DFT results

| Compound | Space group | System | observed | Method | Remark | Calculated band gap [eV] |
|---|---|---|---|---|---|---|
| rhombohedral AcTlTe$_2$ | R$\bar{3}$m | - | - | r2SCAN | - | 1.66 |
| hexagonal Ti$_2$PdN | P6$_3$/mmc | - | - | HSE06 | - | 0.00 |
| trigonal BaCaAg$_2$As$_2$ | P$\bar{3}$m1 | under biaxial strain of +2% in the (11$\bar{2}$0) plane | - | BEEF-vdW | - | 0.00 |
| hexagonal LiIO$_3$ | - | under biaxial strain of +0.8% in the (0001) plane | unstrained LiIO3 (P63): optical gap = 4.0 eV (single crystal, approximate one-photon absorption edge) | M06-2X | - | 8.46 |
| tetragonal CsCaAs | P4/nmm | - | - | mBEEF | - | 2.20 |
| orthorhombic ZrMoPt$_4$ | Pmmm | - | - | LDA | - | 0.00 |
| orthorhombic Sc$_2$In$_3$AlN$_6$ | Cmmm | at the lattice parameters of Sc$_2$Ga$_3$AlN$_6$ | - | HSE06 | - | 2.99 |
| monoclinic Sc$_3$Co$_6$ZnIn$_2$ | C2/m | - | - | HSE06 | - | 0.00 |
| monoclinic SrGeAs$_2$O$_8$ | C2/m | - | - | DSH | - | 7.09 |
| rhombohedral FrLuSe$_2$ | R$\bar{3}$m | - | - | r2SCAN+SOC | - | 2.01 |
| cubic CO | P2$_1$3 | - | - | HISS | - | 8.89 |
| Rb2AgSb | Cmcm | - | - | WC | - | 1.14 |
| tetragonal CsLiMnTe$_2$ | I$\bar{4}$m2 | under biaxial strain of +1.6% in the (001) plane | - | HSE06 | not the ground state | 2.27 |
| SnGe4Se4Te | R3m | - | - | PBEsol | - | 0.26 |
| GaAl3N4 | Cm | -0.5% biaxial strain in the (001) plane | Al0.75Ga0.25N (alloy, wurtzite, P63mc): band gap = 5.25 eV (film, 300 K, deep-UV photoluminescence) | HSE06 | - | 4.96 |
| tetragonal ordered Ca$_{0.8}$Ba$_{0.2}$Te | I4/mmm | at the lattice parameters of Ca$_4$PbTe$_5$ | - | DD-RSH-CAM | - | 2.31 |
| hexagonal Ga$_2$C | P6$_3$/mmc | - | - | HSE06 | doubtful | 0.26 |
| zincblende CdTe | F$\bar{4}$3m | -1.6% [110] uniaxial strain | unstrained CdTe (cubic, F-43m): band gap = 1.44 eV (direct) | PBEsol+D3 | - | 0.76 |
| Be2Zn3S5 | R3m | - | - | HSE06 | - | 3.90 |
| rhombohedral ZnHfF$_6$ | R$\bar{3}$ | at the lattice parameters of ZnTiF$_6$ | - | DD-r2SCANH+SOC | - | 12.17 |
| orthorhombic ordered In$_{0.5}$Al$_{0.5}$ | Cmcm | - | - | HSE06 | - | 0.00 |
| AgAlS2 | C2/c | - | AgAlS2 (chalcopyrite, I-42d): band gap = 3.13 eV | SCAN | - | 2.06 |
| orthorhombic MgSiSb$_2$ | Pna2$_1$ | - | - | HSE06 | - | 1.29 |
| cubic TiAuNiAl | F$\bar{4}$3m | - | - | optB88-vdW | - | 0.00 |